Simulation summary

[r2SCAN meta-GGA] Lu2Si2O7 (P-1): r2SCAN gap without the coupling = 5.24 eV [experimental value: Lu2Si2O7 (C2/m): optical gap 7.15 eV (10 K, exciton peak in synchrotron VUV luminescence excitation)]
[r2SCAN meta-GGA] LaSc2Cu (P4/mmm, tetragonal): states at the Fermi level per eV per atom of its element (La 5d) = 1.47, states at the Fermi level per eV per atom of its element (La 4f) = 0.17, states at the Fermi level per eV per atom of its element (Sc 3d) = 1.10, states at the Fermi level per eV per atom of its element (Cu 3d) = 0.16
[r2SCAN meta-GGA] Ca2HfSnO6 (P21/c, monoclinic): hole mass (at 26° from [101]) = 3.5 m_e, hole mass (along b) = 3.7 m_e, hole mass (at 9° from [10−1]) = 5.4 m_e
[r2SCAN+U] AcScNpO6 (P-31c): energy above hull = 0.0 meV/atom, density = 7.11 g/cm³